Calculated properties

PBE run on Co15Fe2Y2 [R-3m, No. 166] finished: magnetization M = 1.41 μB per atom
vdW-DF-C09 run on Co7Mn [P4/mmm, No. 123] finished: magnetization M = 1.25 μB per atom
r2SCAN run on VNbO4 [Cmmm, No. 65], +1.5% uniaxial strain along [001] finished: magnetization M = 0.33 μB per atom
HSE06 run on CoMgTe2 [P-4m2, No. 115] (remark: not the ground state; doubtful) finished: magnetization M = 0.75 μB per atom
r2SCAN run on Nb4Co2Rb2O13 [C2/m, No. 12] finished: magnetization M = 0.29 μB per atom
PBE run on Al3FeSc2 [R-3m, No. 166] finished: magnetization M = 0.23 μB per atom
PBE run on TaTiO4 [I-4m2, No. 119] finished: magnetization M = 0.13 μB per atom
PBE run on antiperovskite AlMn3C [Pm-3m, No. 221], on the lattice of Mn3GaC finished: magnetization M = 0.79 μB per atom; vs observed: AlMn3C (Pm-3m): net moment 0.72 μB/atom (extrapolated to 0 K, from the saturation magnetisation, on an induction-melted alloy)
r2SCAN run on MnFePd6 [Fm-3m] finished: magnetization M = 1.17 μB per atom
BLYP run on MnZn3SeTe3 [Amm2] finished: magnetization M = 0.62 μB per atom
r2SCAN run on NiCoFe2 [R-3m, No. 166] finished: magnetization M = 1.99 μB per atom
PBE run on L12 FeNi3 [Pm-3m] finished: magnetization M = 1.18 μB per atom; vs observed: saturation moment per atom 1.2 μB (Cu3Au type, 0 K, ordered state)
PBE run on Ta4OsFe2Ir [R-3m], -3.6% uniaxial strain along [0001], other dimensions held finished: magnetization M = 0.44 μB per atom
WC run on CoFe [P-6m2], -0.5% biaxial strain in the (0001) plane finished: magnetization M = 1.96 μB per atom; vs observed: unstrained CoFe (Pm-3m): saturation moment per atom 2.42 μB (ordered alloy)
AM05 run on ZrMn2 [Fd-3m], on the lattice of ZrV2 finished: magnetization M = 0.71 μB per atom
r2SCAN run on Cr4FePbO8 [I-4m2, No. 119] finished: magnetization M = 0.29 μB per atom